Calculated properties

When GdB6 (Pm-3m) is measured, a = 4.111 Å (CaB6 type). We ran PBE on GdB6 (gadolinium hexaboride) (Pm-3m, cubic) and found that its lattice constant a is 4.114 Å.

In the lab, Ag (Fm-3m) shows a = 4.08 Å. When Ag (elemental silver) (Fm-3m, cubic) is calculated with r2SCAN+D4, the lattice constant a is 4.084 Å.

Experimentally, VN (Fm-3m) has a Debye temperature of 527 K (NaCl type, 298 K, diffraction, X-ray Debye-Waller factors). When cubic vanadium mononitride is calculated with HSEsol, the Debye temperature is 915 K.

We ran r2SCANh on KSi2P3 (C2/c, monoclinic) and found that its theoretical minimum vertical gap between the valence and conduction bands is 1.81 eV.

In experiments on YAlO3 (perovskite, Pnma), the formation enthalpy is -1813.4 kJ/mol (298 K). We ran r2SCAN+D3 on hexagonal YAlO3 (P63/mmc) and found that its formation energy from the elements is -3.57 eV per atom.

When wurtzite-derived zinc silicon nitride (at the r2SCAN geometry) is calculated with HSE06, the theoretical energy band gap is 4.85 eV.

As measured, Ni2VGa (Fm-3m) has a = 5.806 Å (diffraction). We ran HSE06+D3 on L21 Ni2VGa and found that its lattice constant a is 5.733 Å.

Measurements on PbS (Fm-3m) find a C44 of 23 GPa (300 K). When B1 lead sulphide is calculated with B3LYP, the C33 is 117 GPa, the C44 is 22.6 GPa and the C66 is 22.6 GPa.

When siderite (ferrous carbonate) is calculated with B3LYP (remark: in its own antiferromagnetic order), the magnetization M is 0.00 Bohr magnetons per atom.

We ran r2SCAN+rVV10 on SrCd2Sb2 (P-3m1, trigonal) and found that its formation energy from the elements is -0.64 eV per atom.

Experiment gives NaAsSe2 (Pc) a band gap of 1.75 eV (powder, optical absorption edge). When delta-NaAsSe2 is calculated with HSE06, the theoretical minimum vertical gap between the valence and conduction bands is 1.82 eV.

When Ba2ZnSi2O7 (C2/c, monoclinic) is calculated with B3LYP, the ε∞ is 2.84.